Computed values

Formula & Space group & System & Theory & Remark & Result & experiment \\
\hline
TaNbW2As8 & Cm & - & LDA & - & density of states within about 0.4 eV of the Fermi level 0.345 states/eV per atom & - \\
Ti5CN4 & C2/m & +0.75% shear strain between [001] and [010] & GFN1-xTB (tight binding) & - & energy relative to the unstrained cell 0.167 meV/atom; shear stress 0.797 GPa & - \\
Rb3CsCl3I & Pm-3m & - & LDA & - & hole mass (harmonic mean over directions) 1.053 m_e & - \\
SnMoSe2S2 & P3m1 & - & GGA-PBE & - & density of states at the Fermi level 0.255 states/eV per atom & - \\
Mo4S3Se3Te2 & P3m1 & +2.4% biaxial strain in the (0001) plane & PBE+D3(BJ) & - & lattice constant a 3.354 Å; lattice constant c 25.21 Å; density 6.573 g/cm³; mean distance to the nearest neighbour 2.526 Å; shortest distance from S to its first shell of neighbours 2.441 Å; longest distance from S to its first shell of neighbours 2.453 Å & - \\
B1 VC & - & - & GGA-PBE & - & volume 9.0 Å³/atom & volume = 9.14 Å³/atom (diffraction) \\
RbSO2F & P2_1/m & +2% equibiaxial strain in (001) & GGA-PBEsol & doubtful & hole mass (harmonic mean over directions) 4.445 m_e & - \\
Ag5NiSn2 & Pm & +0.5% equibiaxial strain in (100) & GGA-PBE & - & density of states within about 0.2 eV of the Fermi level 0.410 states/eV per atom & - \\
MnFeNi6 & P4/mmm & +1.2% biaxial strain in the (110) plane & MEAM (force field) & - & energy relative to the unstrained cell 3.319 meV/atom; mean in-plane stress, positive in tension 3.879 GPa & - \\
Sn3TeSe5 & P31m & - & PET-MAD-S 1.6 (machine-learned potential) & - & energy of formation -0.36 eV/atom & - \\
Hf5Nb3 & Pm & - & LDA & - & volume 19.5 Å³/atom & - \\
B2 CoAl & - & using the CoFe cell parameters & GGA-PBE & without LO-TO splitting & top optical phonon 331 cm-1 & - \\